Computed values

Within r2SCAN, with independent particles, hexagonal Mo2Re2CN (P-6m2) is found to have a film extinction coefficient at 365 nm of 2.97 and a thin-film refractive index (n) at λ = 365 nm of 4.23.
Ni3CuBe4 (Im-3m) was studied in r2SCAN, where its phonon-limited resistivity at room temperature along the most conductive direction (r2SCAN) equals 8.46 μΩ-cm, its resistivity anisotropy ρ_max/ρ_min (r2SCAN) equals 1.00, its electrical resistivity due to phonon scattering at 77 K, calculated with Ziman's formula and the r2SCAN functional equals 0.87 μΩ-cm, its temperature coefficient of resistivity (TCR) due to electron-phonon scattering at room temperature, calculated with r2SCAN equals 0.419 % per K, its Drude scattering time τ at room temperature equals 17.4 fs and its Drude plasma frequency calculated with r2SCAN equals 5.77 eV.
Within r2SCAN+rVV10, orthorhombic TlNbO2Cl2 (Amm2) is found to have a ρ of 5.19 g/cc, a ΔE vs. competing phases of 60 meV atom⁻¹ and a crystal binding energy relative to isolated atoms of 4.96 eV atom⁻¹.
Within r2SCAN+rVV10, LiZnTiWO6 (R3) (remark: the magnetic order is undecided) is found to have a net magnetic moment μ of 0.0 μ_B/atom.
monoclinic ZrNb5C5 (C2/m) was studied in r2SCAN, where its cell volume per atom equals 12 Å^3/atom.
a defect chalcopyrite MgGa2Se4(101) slab was studied in r2SCAN+rVV10, where its surface energy equals 0.6 J/m^2.
CdZnSi2As4 (I-4) was studied in r2SCAN+rVV10, where its net magnetic moment μ equals 0.0 μ_B/atom.
B20 MnSi (P213) was studied in r2SCAN, where its shear modulus G equals 107 GPa and its tensile modulus equals 269 GPa.
Within a learned potential, on a structure that the potential relaxed and DFT didn't, Ba2Nb2O5H (I4/mmm) is found to have a volume of the MLFF-optimized structure without DFT optimization of 13.58 Å^3/atom, an energy of formation ΔEf from a machine-learned interatomic potential at the geometry optimized with that potential rather than DFT of -2.612 eV atom⁻¹ and an energy relative to competing phases from a machine-learning potential, on a geometry optimized with the potential but not with DFT of 98 meV atom⁻¹.
PtSe (P42/mmc) was studied in r2SCAN, where its calculated band gap equals 0.2 eV.
Within r2SCAN+rVV10, hexagonal Ba2PtIn2As3 (P-6m2) is found to have a net magnetic moment μ of 0.0 μ_B/atom.
Within isotropic Eliashberg theory in r2SCAN, Sc4ZrC2N3 (R-3m) (spin-orbit: if heavy) is found to have a superconducting critical temperature Tc (isotropic Migdal–Eliashberg, r2SCAN, with any spin–orbit coupling correction) of 0.0 K.
cubic LaInTi2O6 (Fm-3m) was studied in HSE06, where its formation energy from the elements equals -2.8 eV atom⁻¹.
tetragonal Ta5ZnGe2 (I4/mcm) was studied in r2SCAN, where its net magnetic moment μ equals 0.0 μ_B/atom.
a rhombohedral CdPtS3(0001) slab (R-3) was studied in r2SCAN, where its surface energy equals 0.1 J/m^2.
Within r2SCAN, Reuss's bound at 300 K, 2H-CuAlO2 (P63/mmc) is found to have a Reuss bulk modulus KR at room temperature (r2SCAN) of 174.0 GPa. Experiment gives CuAlO2 (R-3m) a bulk modulus of 200 GPa (high-pressure X-ray diffraction).
Within self-consistent phonons (a learned potential corrected by r2SCAN+rVV10, on DFT's structure as the potential relaxed it when warm), orthorhombic PtGeSe (Pca21) (temperature: 300) is found to have a static frequency of the softest supercell mode at room temperature from SCPH with an r2SCAN-corrected MLIP of 60 cm-1, a lowest cell-doubling ω_static (SCPH, 300 K, r2SCAN-corrected MLP) of 60 cm-1, a static SCPH frequency of the lowest zone-center optical mode at room temperature using an r2SCAN-corrected MLIP of 99 cm-1, a static ω of the lowest optical phonon at Γ (if polar, T = 300 K, SCPH, r²SCAN-corrected ML potential) of 99 cm-1, a degree of anharmonicity at room temperature (SCPH, machine-learned potential corrected to r2SCAN+rVV10) of 0.15 and a SCPH volume V at room temperature with an interatomic potential corrected to the r2SCAN level of 18.50 Å^3/atom. Measurements on PtGeSe (Pca21) find a volume of 18.24 Å³/atom (diffraction).
Within r2SCAN+rVV10, a triclinic SmHgW2O8(01-1) slab (P-1) is found to have a surface energy of 0.8 J/m^2.
Zr4AlN2 (Cmcm) was studied in r2SCAN, where its net magnetic moment μ equals 0.0 μ_B/atom.
SrB2O4 (Pccn) was studied in r2SCAN, where its ρ equals 3.60 g/cc, its ΔE vs. competing phases equals 17 meV atom⁻¹ and its crystal binding energy relative to isolated atoms equals 6.52 eV atom⁻¹.
Within Boltzmann equation in r2SCAN+U, monoclinic NaCuO2 (P21/c) is found to have a proportion of κ_lat due to intermode phonon tunnelling at room temperature (Boltzmann transport, r²SCAN+U) of 4.73 %, a ratio of the largest to the smallest principal lattice thermal conductivity at room temperature in r2SCAN with a Hubbard U correction of 2, a lattice thermal conductivity κl along the lowest-conductivity direction, calculated with r²SCAN+U at room temperature of 4.73 W/(m K), an average frequency-normalised phonon broadening at room temperature at the r2SCAN+U level of 1.5 % and an orientation-averaged phonon thermal conductivity at room temperature from r²SCAN+U Boltzmann transport calculations of 6.67 W/(m K).
Within r2SCAN+D4 with the gap of HSE06, with independent particles, trigonal Li4Ag2Te3 (P-3m1) is found to have a film extinction coefficient at 248 nm of 1.61 and a thin-film refractive index (n) at λ = 248 nm of 3.38.
Within r2SCAN, Rb2Ba2ZrSb2Te2 (C2/c) is found to have a net magnetic moment μ of 0.0 μ_B/atom.
The (101) surface of Ni8Pt (I4/mmm) was studied in r2SCAN, where its E_vac − EF equals 4.6 eV.